Ba2NiIrO6 (C2/m)
functional: r2SCAN+U
calculated least direct gap: 0.67 eV

tetragonal RbTlTe2 (I-4m2)
functional: HSE06
calculated least direct gap: 0.70 eV

tetragonal TlHgF2 (I4/mmm)
functional: r²SCAN
calculated least direct gap: 2.93 eV

orthorhombic MgInI4 (P222)
functional: r2SCAN+rVV10
calculated least direct gap: 2.43 eV

orthorhombic Na2O2 (Immm)
functional: HSE06
calculated least direct gap: 4.25 eV

hexagonal WSi2N4 (P6_3/mmc)
functional: HSE06
calculated least direct gap: 3.00 eV

cubic NaLi2Bi (Fm-3m)
functional: HSEsol
calculated least direct gap: 1.19 eV
density: 4.99 g/cm³
energy above competing phases: -15 meV/atom

CsNaTe (P4/nmm)
functional: HSE06
calculated least direct gap: 2.99 eV

monoclinic RbOCN (Cm)
functional: r2SCAN+rVV10
calculated least direct gap: 5.10 eV

FeO (C2/c)
functional: B3LYP
calculated least direct gap: 2.45 eV
density: 5.63 g/cm³
experiment: FeO (cubic, Fm-3m): density 5700 kg/m³ (298 K)

tetradymite Bi2Te2S
functional: HSE06
calculated least direct gap: 0.78 eV
experiment: band gap 0.22 eV (polycrystal, from the Seebeck coefficient against temperature)

cubic TlBa2TaO6 (Fm-3m)
functional: HSE06
calculated least direct gap: 4.17 eV

cubic Rb2LiScF6 (Fm-3m)
functional: HSE06
calculated least direct gap: 9.40 eV

Cs2P4Se11 (C2)
functional: HSE06
calculated least direct gap: 2.50 eV

orthorhombic Li7N2F (Cmcm)
functional: HSE06
calculated least direct gap: 2.59 eV

HfO2 (Pmn21)
functional: HSE06
calculated least direct gap: 5.75 eV
experiment: HfO2 (monoclinic, P21/c): smallest direct gap 5.61 eV (powder, 300 K, diffuse reflectance)

tetragonal TlInSe2 (I-4m2), NM calculation
functional: r2SCAN+rVV10
calculated least direct gap: 1.48 eV
experiment: TlInSe2 (TlSe type, I4/mcm): smallest direct gap 1.36 eV (single crystal, forbidden direct transition, extrapolated to zero pressure, optical absorption)

AgCl (Pm-3m)
functional: HSE06
calculated least direct gap: 3.48 eV
density: 5.93 g/cm³
energy above competing phases: 166 meV/atom
experiment: AgCl (Fm-3m): smallest direct gap 5.15 eV (single crystal, direct transition at zone centre); AgCl (cerargyrite, Fm-3m): density 5.55 g/cm³ (298 K)

rhombohedral MgBeScF7 (R3)
functional: HSE06
calculated least direct gap: 9.37 eV
density: 1.92 g/cm³
energy above competing phases: 55 meV/atom

orthorhombic NaPS3 (C222_1)
functional: HSE06
calculated least direct gap: 3.99 eV

monoclinic HfZrO2S2 (P2_1)
functional: HSE06
calculated least direct gap: 4.37 eV

CsCuHgSe2 (Cccm)
functional: r2SCAN+rVV10
calculated least direct gap: 0.39 eV

orthorhombic Ca2Sc2S5 (Cmcm)
functional: r2SCAN+rVV10
calculated least direct gap: 1.78 eV

tetragonal K2MgH4 (I4/mmm)
functional: HSE06
calculated least direct gap: 4.92 eV
density: 1.61 g/cm³
energy above competing phases: -6 meV/atom